DFT results

Li2SrTe2 [I4/mmm] / HSE03 / calculated direct gap Eg,dir 2.364 eV
Hf3N4Ta [Pmm2], uniaxially strained by +2.25% along [100], zero transverse strain / r²SCAN / average nearest-neighbor distance 2.237 Å / smallest first-neighbour distance of hafnium 2.243 Å / maximum first-shell bond length around hafnium 2.300 Å
LaPdSi [P-6m2], +1.2% uniaxial strain along [1-100] / vdW-DF-cx (remark: doubtful: it relaxed to a cell whose proportions differ from the given one's by over 8%) / V/N 21.7 Å3/atom
TiTe2 [P63mc], +4.5% biaxial strain in the (0001) plane / rVV10 / mean density of states in a window of roughly ±0.2 eV centred on EF 0.629 states/eV per atom / E(ε) − E(0) 25.89 meV atom⁻¹ / mean in-plane stress σ∥ (positive = tensile) 3.114 GPa
Cr3SiW2 [Amm2] / MS1 / formation energy from the elements 0.07 eV/atom
BGaTi3 [Pm-3m] / LDA / calculated electronic band gap 0.00 eV
AuInNiPd [Pmmm], ε_biax = -3% in the (001) plane / HSE03 / mean density of states in a window of roughly ±0.2 eV centred on EF 0.204 states/eV per atom / E(ε) − E(0) 20.37 meV atom⁻¹ / mean in-plane stress σ∥ (positive = tensile) -7.627 GPa
AlNTi2 [R-3m] / HSE06 / formation energy from the elements -1.20 eV/atom
InNi6Sn5 [R32] / r2SCAN+rVV10 / formation energy from the elements -0.21 eV/atom
GaIn2NSb2 [P3m1], ε_biax = +1.5% in the (11-20) plane / r²SCAN (remark: doubtful: the average over energy may be far from the value at the Fermi level itself, and can even change the other way) / mean density of states in a window of roughly ±0.2 eV centred on EF 0.185 states/eV per atom
CaYTiPt2 [I-4m2] / r²SCAN / V/N 23.0 Å3/atom
CuGaMg4 [I422] / LDA / mean density of states in a window of roughly ±0.2 eV centred on EF 0.366 states/eV per atom
Al5AsP2Sb2 [R3m], ε_biax = -2% in the (0001) plane / HISS+SOC / calculated electronic band gap 0.63 eV
Br2Cs2HfI4 [C2/m] / HSE06 / formation energy from the elements -1.63 eV/atom
CuTiZr [P4/nmm] / HSE06 (remark: without LO-TO splitting) / highest phonon wavenumber at q = 0 (without LO–TO splitting) 296 cm-1
Ag2CsKO4 [C2], ε_biax = -2% in the (001) plane / B3PW91 / calculated electronic band gap 3.12 eV
Hf3S4Zr5 [Cm] / r2SCAN+SOC (remark: doubtful: it includes the strain energy of another functional's geometry) / formation energy from the elements -1.22 eV/atom
AuInN2Ti4 [P-6m2] / PBEsol / V/N 13.5 Å3/atom
Mg2InN [R-3m] / r²SCAN / formation energy from the elements -0.56 eV/atom
LaSc2Si3 [P4/mmm] / PBEsol / V/N 19.3 Å3/atom
AuBr2ClK4 [P2/m] / LDA (remark: doubtful) / directionally averaged hole effective mass (harmonic mean) 1.691 m_0
CaSnF6 [Fm-3m] / LDA / V/N 17.9 Å3/atom
Ag2BaGa2Sr [P-3m1] / PBEsol / product of resistivity and electron mean free path along the c direction 20.63 10⁻¹⁶ Ω m² / ν_VRH 0.361 / longitudinal wave speed cL in a polycrystal 3.112 km s⁻¹ / S-wave velocity of the polycrystalline material 1.450 km s⁻¹ / Debye temperature ΘD from the average sound velocity 163.4 K
Au2Ba4O8Sr [I4/mmm] / evGW@r2SCAN / calculated electronic band gap 3.36 eV
Li2Na2O4Sn [C2/m] / LDA (remark: doubtful) / directionally averaged hole effective mass (harmonic mean) 1.567 m_0
Cu3S3TaTe [R3m] / TM / electron effective mass 1.21 m_0
α-NaFeO2-type HfN2Sr [R-3m] / PBEsol / C33 365.2 GPa / C44 113.1 GPa / ν_VRH 0.208 / longitudinal wave speed cL in a polycrystal 6.191 km s⁻¹ / S-wave velocity of the polycrystalline material 3.760 km s⁻¹ / Debye temperature ΘD from the average sound velocity 513.7 K
Ti3Ag2Ga [P4/mmm] / SG4 / V/N 15.9 Å3/atom
Cd2S4Si [I-42m], uniaxially strained by +3% along [100], zero transverse strain / HSE06 / calculated direct gap Eg,dir 3.462 eV
NaScH4 [Cmcm] / optB88-vdW / calculated electronic band gap 1.52 eV
cubic gallium antimonide / BLYP (remark: without LO-TO splitting) / highest phonon wavenumber at q = 0 (without LO–TO splitting) 193 cm-1; vs lab value: highest zone-centre phonon = 225.6 cm⁻¹ (zinc blende, Raman scattering)
Hf2S6Sn [C2/m] / rVV10 / formation energy from the elements -1.26 eV/atom